First-principles data

Experimentally, VPbO3 (P4mm) has a volume of 13.53 Å³/atom (300 K, diffraction). Within PBE, cubic VPbO₃ is found to have a volume of 11.8 Å³/atom.

In experiments on PbGeO3 (phase not stated), the optical gap is 3.94 eV (powder, nanostructure, flower-like microstructures of nanorods 100-300 nm wide, optical absorption edge). Within HSE06, PbGeO₃ in Pm3̄m is found to have a calculated band gap of 0.91 eV.

Cs2RbAgF4 in I4/mmm was studied in r²SCAN, where its volume equals 23.1 Å³/atom.

Cu₃BiS₃ in R3̄ was studied in r²SCAN, where its electronic permittivity by r2SCAN equals 16.34.

Within r2SCAN linear response, mean field, KMn3AsSe2 in Immm (transition: Néel) is found to have a mean-field Néel temperature by linear response of 1287 K.

Within r2SCAN+U, CeAl2PuO6 in I-42m is found to have a largest atomic moment of 4.53 μB, a magnetisation of 0.66 T and a lead of parallel spins over the best other order of 1 meV per magnetic atom.

Measurements on NaYS2 (R-3m) find a volume of 22.49 Å³/atom (302 K, diffraction). NaYS2 in R-3m was studied in HSEsol, where its volume equals 22.1 Å³/atom.

Within r²SCAN, SrCuFeF7 in C2/c is found to have a magnetic moment of 0.00 μB/atom.

Within optB86b-vdW, PNH3I3 in Cm is found to have a volume of 22.3 Å³/atom.

GaCo₅Fe₄ in C2/m was studied in r²SCAN, where its density equals 8.50 g/cm³, its energy above competing phases equals 6 meV/atom, its cohesive energy equals 4.75 eV/atom and its states at Fermi level equals 0.16 per eV per atom.

TiCoRhSn in F-43m was studied in r²SCAN, where its volume equals 15.0 Å³/atom.

Within r²SCAN, CoLaSb₂ in P4/nmm is found to have a density of 7.42 g/cm³ and a states at Fermi level of 0.50 per eV per atom.

Within r2SCAN+U, U₄K₃O₁₂ in P4mm is found to have a density of 6.71 g/cm³.

Within HSE06, BeBaSi₂O₆ in Cc is found to have a calculated band gap of 4.97 eV.

BiBaO₂Cl in P4̄m2 was studied in r2SCAN+rVV10, where its density equals 6.33 g/cm³, its energy above competing phases equals 25 meV/atom and its cohesive energy equals 4.64 eV/atom.

Experimentally, BeF2 (amorphous) has a bulk modulus of 19 GPa (adiabatic). beta-tridymite-type BeF₂ was studied in r²SCAN, where its bulk modulus equals 73 GPa.

Experiment gives MnO (Fm-3m) a band gap of 3.6 eV (298 K). B1 MnO was studied in PBE0, where its calculated band gap equals 3.65 eV.

Within r2SCAN+rVV10, Pd₄O₃Cl₂ in I4̄m2 is found to have a volume of 15.3 Å³/atom.

MgYKCl₆ in P312 was studied in r2SCANh, where its calculated least direct gap equals 6.05 eV and its density equals 2.51 g/cm³.

Within r2SCAN+rVV10, LaLi₇Ge₂ in R3̄m is found to have a volume of 19.6 Å³/atom.

Eu2Pd5AuH in Ima2 was studied in r²SCAN (remark: the magnetic order is undecided), where its magnetic moment equals 0.00 μB/atom.

TeO2 in Pmc21 was studied in HSE06, where its magnetic moment equals 0.00 μB/atom.

ReTiPb₂O₆ in C2/m was studied in r2SCAN+U, where its largest atomic moment equals 1.25 μB, its magnetisation equals 0.00 T and its lead of parallel spins over the best other order equals -140 meV per magnetic atom.

NaBO₂ in Cmc2₁ was studied in HSE06, where its magnetic moment equals 0.00 μB/atom.